{"compound": "Rb2TlP7", "space_group": "Cc", "method": "r2SCAN+rVV10", "bulk modulus [GPa]": 14}
{"compound": "monoclinic F2 O5 Sb4", "space_group": "P2_1/c", "method": "r2SCAN+D4", "bulk modulus [GPa]": 23}
{"compound": "CrZr6I12", "space_group": "R-3", "method": "r2SCAN", "bulk modulus [GPa]": 14}
{"compound": "KCu4Te2S", "space_group": "P4/mmm", "method": "PBEsol", "bulk modulus [GPa]": 42}
{"compound": "La2W3O12", "space_group": "C2/c", "experiment": "bulk modulus = 63.4 GPa (powder, diamond-anvil-cell XRD to 6 GPa)", "method": "r2SCAN", "bulk modulus [GPa]": 63}
{"compound": "cubic Be3 Mg1", "space_group": "Pm-3m", "method": "PBEsol", "bulk modulus [GPa]": 83}
{"compound": "pyrite-type OsSe2", "method": "r2SCAN", "bulk modulus [GPa]": 172}
{"compound": "AlB2-type CrB2", "experiment": "bulk modulus = 230 GPa (powder, high-pressure X-ray diffraction)", "method": "r2SCAN", "bulk modulus [GPa]": 228}
{"compound": "orthorhombic Br4 H4 Li1 N1 Zn1", "space_group": "Pna2_1", "method": "r2SCAN", "bulk modulus [GPa]": 10}
{"compound": "rhombohedral Ac1 Cd1 O1 P1", "space_group": "R-3m", "method": "r2SCAN", "bulk modulus [GPa]": 82}
{"compound": "hexagonal Cs2 Mg1 Sn1", "space_group": "P6_3/mmc", "method": "r2SCAN+rVV10", "bulk modulus [GPa]": 11}
{"compound": "orthorhombic Co1 Sc1 Si3", "space_group": "Cmmm", "method": "r2SCAN", "bulk modulus [GPa]": 139}
{"compound": "HfTaZnGa4Ge", "space_group": "Pmm2", "method": "r2SCAN", "bulk modulus [GPa]": 129}
{"compound": "Cs2BaPbCl6", "space_group": "P21/c", "method": "r2SCAN+rVV10", "bulk modulus [GPa]": 20}
{"compound": "orthorhombic B4 Ca1 W1", "space_group": "Pbam", "method": "r2SCAN", "bulk modulus [GPa]": 206}
{"compound": "monoclinic Fe3 Na4 O16 P4 Sr1", "space_group": "Pm", "method": "r2SCAN+U", "bulk modulus [GPa]": 85}